Computed values

crystal & symmetry & measured & theory & remark & mean atomic volume [Å^3/atom] \\
\hline
Nb$_2$Rh & No. 140 & - & r2SCAN & - & 17 \\
CuAg3Si2S2Se4 & P1 & - & PET-OMAD-S (machine-learned potential) & - & 22 \\
V4Co5RhPt2 & Cm & - & optPBE-vdW & - & 13 \\
SrAgIn & P-62m & - & PBEsol & - & 26 \\
barium hexafluorotitanate (BaTiF$_6$) & No. 166 & - & PBEsol & - & 14 \\
Sc$_2$CuGa$_2$ & No. 12 & - & r2SCAN & - & 18 \\
La2HfRuAs2O2 & P-4m2, no. 115 & - & PBEsol & - & 19 \\
TiIrGe & No. 189 & - & PBEsol & - & 15 \\
PtSe2 & Pa-3 & PtSe2 (P-3m1): volume 20.18 Å³/atom (diffraction) & PBEsol & - & 19 \\
Ti$_8$C$_3$N$_2$ & No. 12 & - & r2SCAN+D3(BJ)-ATM & - & 12 \\
MoSTe & No. 59 & - & MACE-MPA-0+D3(BJ) (machine-learned potential) & - & 22 \\
YScO3 & Pnma & - & HISS & - & 12 \\
Rb$_2$PdBrCl$_2$I & No. 38 & - & PBEsol & - & 35 \\
Ta$_3$TiCu$_3$ & No. 187 & - & EAM (force field) & - & 15 \\
NbRh & P2/m & NbRh (P4/mmm): volume 15.38 Å³/atom (diffraction) & MACE-MPA-0 (machine-learned potential) & - & 16 \\
TiW5Cu2 & P-4m2 & - & EAM (force field) & - & 16 \\
IrZn$_8$ & No. 139 & - & PET-MAD-S 1.6 (machine-learned potential) & - & 14 \\
AgMnSe$_2$ & No. 160 & - & PBEsol & not the ground state & 20 \\
Ta3NbCo4P4 & Pm & - & r2SCAN & - & 13 \\
Sr$_2$Cd$_2$P$_3$ & No. 12 & - & PBEsol & - & 24 \\
ZnSiAsP & No. 24 & - & PET-OMAD-S (machine-learned potential) & - & 20 \\
indium tantalate (InTaO$_4$) & No. 65 & InTaO4 (P2/c): volume 11.98 Å³/atom (diffraction) & HSE06 & - & 12 \\
Co$_2$Ni$_2$Cu$_3$ & No. 12 & - & r2SCAN & - & 11 \\
CsRbCuAuCl$_6$ & No. 119 & - & r2SCAN & - & 27 \\